crystal, space group, functional, result, expt.
YMgZn, Pnma, r2SCAN, "electrons per atom (filled shells, Y 4d) 2.8; band centre from the Fermi level (filled shells, Y 4d) -1.50 eV; electrons per atom (filled shells, Zn 3d) 9.9; band centre from the Fermi level (filled shells, Zn 3d) -7.22 eV", -
ScTiCo2Sb2, Pmn21, HSE06, sizes of the largest moments within atomic spheres (Co) 1.27 μB; sizes of the largest moments within atomic spheres (Ti) 0.76 μB; sizes of the largest moments within atomic spheres (Sc) 0.14 μB, -
SrCuHg2F8, P-1, HSE06, computed band gap 3.9 eV, -
Ag2BAsS4, Pmn21, r2SCAN, hole mass (along c) 0.42 m_e; hole mass (along b) 2.5 m_e; hole mass (along a) 3.3 m_e, -
Hf2Rh5AlB2, P4/mbm, r2SCAN, volume 13 Å³/atom, -
ZrTi6Ge4, R-3m, r2SCAN, net moment 0.3 μB/atom, -
Sc6PtGa2, Immm, r2SCAN, plasma frequency 1.87 eV; rms Fermi velocity 2.12 ×10⁵ m/s; resistivity times mean free path 34.1 ×10⁻¹⁶ Ω m²; lowest plasma frequency 0.98 eV; highest plasma frequency 2.37 eV; resistivity times mean free path along best axis 25.8 ×10⁻¹⁶ Ω m², -
ZnSb2F12, P-1, r²SCAN+rVV10, mean Bader basin volume (Zn) 8.4 Å³; mean Bader basin volume (Sb) 8.3 Å³; mean Bader basin volume (F) 13.8 Å³, -
KRuCl6, R-3, HSE06, computed band gap 1.8 eV, -
Cs5U2S4AtCl8, Immm, r²SCAN+rVV10, energy of formation -2.0 eV/atom, -
double perovskite Y2CoMnO6, -, r²SCAN+U, net moment 0.6 μB/atom, -
ScVO2(SeO3)2, P21/c, r²SCAN+SOC, valence spin splitting 0.00 meV; valence spin splitting coefficient α 0.00 eV Å; conduction spin splitting 0.00 meV; conduction spin splitting coefficient α 0.00 eV Å, -
molybdenite (MoS2), P63/mmc, r²SCAN+rVV10, shear modulus 33.1 GPa; Young's modulus 82.7 GPa; Poisson ratio 0.25; density 4.86 g/cm³; hydrostatic bulk modulus 34.8 GPa; universal anisotropy index 9.1, "Young's modulus = 330 GPa (suspended thin sheets, average), density = 4.9 g/cm³ (given as specific gravity), bulk modulus = 53.4 GPa (powder, energy-dispersive synchrotron XRD in a diamond anvil cell)"
SrMnAl4, Pmma, r2SCAN, net moment 0.4 μB/atom, -
Bi2MgO5, P21/c, r2SCAN, hole mass (at 14° from a) 3.4 m_e; hole mass (along b) 6.9 m_e; hole mass (at 14° from the normal to the ab plane) 14 m_e, -
TlCdAlF6, Imma, r2SCAN, field gradient Vzz (Tl) 2.76 ×10²¹ V/m²; field gradient's asymmetry (Tl) 0.67; field gradient Vzz (Cd) 10.2 ×10²¹ V/m²; field gradient's asymmetry (Cd) 0.57; field gradient Vzz (Al) 1.54 ×10²¹ V/m²; field gradient's asymmetry (Al) 0.03, -